First-principles data

- monoclinic SiGeN₂O (space group P2₁, #4), (100) biaxial strain, ε = +2%: GGA-PBEsol volume per atom 13.3 A^3/atom
- hexagonal ZrSiC₂ (space group P6₃mc, #186): GGA-PBE volume per atom 13.4 A^3/atom
- orthorhombic WNbC₂ (space group Pmm2, #25): PET-MAD-S 1.6 (machine-learned potential) volume per atom 11.1 A^3/atom
- rhombohedral SrGeO₃ (strontium germanate) (space group R32, #155), at a pressure of 15 GPa: GGA-PBE volume per atom 11.9 A^3/atom [measured: SrGeO3 (C2/c) at ambient pressure: volume 15.91 Å³/atom (293 K, diffraction)]
- PbOsPAs (space group P3m1): DFT-LDA volume per atom 23.3 A^3/atom
- trigonal TiWCN (space group P3m1, #156), uniaxially strained by -1% along [0001]: GGA-PBEsol volume per atom 10.0 A^3/atom
- zinc-blende AlAs (space group F-43m): r²SCAN volume per atom 22.9 A^3/atom [measured: volume 22.67 Å³/atom (diffraction)]
- hexagonal WPb₂ (space group P6₂22, #180), at a pressure of 1 GPa: GGA-PBE volume per atom 22.5 A^3/atom
- rhombohedral ordered Sc₀.₂₅Al₀.₂₅Ga₀.₅N (space group R3m, #160), (0001) biaxial strain, ε = +1.6%: PET-MAD-S 1.6 (machine-learned potential) volume per atom 9.8 A^3/atom
- tetragonal Sr₂TiRuO₆ (space group P4/mbm, #127), (001) biaxial strain, ε = -1%: SevenNet-l3i5 (machine-learned potential) volume per atom 12.2 A^3/atom
- hexagonal Mo (molybdenum) (space group P6₃/mmc, #194): GGA-PBE volume per atom 16.1 A^3/atom [measured: Mo (Im-3m): volume 15.59 Å³/atom (diffraction)]
- cubic Tl₂TeCl₆ (space group Fm3̄m, #225), (001) biaxial strain, ε = +1.5%: DFT-LDA volume per atom 25.7 A^3/atom [measured: unstrained Tl2TeCl6 (Fm-3m): volume 28.68 Å³/atom (diffraction)]
- monoclinic Ga₂TiO₅ (space group C2/c, #15): GGA-PBE volume per atom 10.5 A^3/atom
- CaY6Li (space group P-6m2): r²SCAN volume per atom 32.9 A^3/atom
- orthorhombic HfNb₃O₈ (space group C222, #21): PET-OMat-S (machine-learned potential) volume per atom 13.0 A^3/atom
- Zr3TiC4 (space group Pm-3m): r²SCAN volume per atom 12.4 A^3/atom
- L12 NiPt3 (space group Pm-3m): MACE-MPA-0 (machine-learned potential) volume per atom 14.6 A^3/atom
- monoclinic LuScSi₂O₇ (space group C2, #5): GGA-PBE volume per atom 12.3 A^3/atom
- GaAlN2 (space group P3m1), +0.75% biaxial strain in the (11-20) plane: DFT-LDA volume per atom 10.8 A^3/atom
- rutile WO2 (space group P42/mnm): r²SCAN volume per atom 11.0 A^3/atom [measured: WO2 (P21/c): volume 11.09 Å³/atom (diffraction)]
- CuTe (space group Fm-3m): r2SCAN+D3(BJ) volume per atom 19.9 A^3/atom [measured: CuTe (Pmmn): volume 21.37 Å³/atom (diffraction)]
- tetragonal RhCoAl₂ (space group P4/mmm, #123): MACE-MPA-0 (machine-learned potential) volume per atom 12.6 A^3/atom
- tetragonal chalcocite (copper(I) sulfide), uniaxially strained by +1% along [110]: GGA-PBEsol volume per atom 14.1 A^3/atom [measured: unstrained Cu2S (P43212): volume 15.02 Å³/atom (diffraction)]
- rhombohedral ordered SnS₀.₅Se₀.₅ (space group R3̄m, #166), R3̄m ordered phase, 50% dissimilar pairs: GGA-PBEsol volume per atom 25.0 A^3/atom
- V2AgO4 (space group I41/amd), no spin: DFT-LDA volume per atom 10.7 A^3/atom
- rhombohedral ordered Hg₀.₅Zn₀.₅S (space group R3m, #160), (0001) biaxial strain, ε = +3%: Stillinger-Weber (force field) volume per atom 23.0 A^3/atom
- La2ScAlO6 (space group P4/mmm): CHGNet 0.3.0 (machine-learned potential) volume per atom 12.4 A^3/atom
- Mn3TeO6 (space group R-3), -2.25% biaxial strain in the (11-20) plane: PET-OMat-S (machine-learned potential) (remark: not the ground state) volume per atom 12.4 A^3/atom [measured: unstrained Mn3TeO6 (R-3): volume 12.11 Å³/atom (293 K, diffraction)]
- ZrNb5 (space group P2/m), +0.75% uniaxial strain along [010]: MACE-MPA-0 (machine-learned potential) volume per atom 19.0 A^3/atom
- trigonal ordered W₀.₂₅Mo₀.₇₅S₁.₇₅Se₀.₂₅ (space group P3m1, #156), uniaxially strained by -4.5% along [11̄00]: PET-MAD-S 1.6+D3(BJ) (machine-learned potential) volume per atom 17.6 A^3/atom
- orthorhombic YV₈Sb₅ (space group Pmmn, #59): GGA-PBE volume per atom 18.7 A^3/atom
- Sr2GaTaO6 (space group Fm-3m), +1% biaxial strain in the (110) plane: GGA-PBEsol volume per atom 12.4 A^3/atom [measured: unstrained Sr2GaTaO6 (I4/m): volume 12.27 Å³/atom (298 K, diffraction)]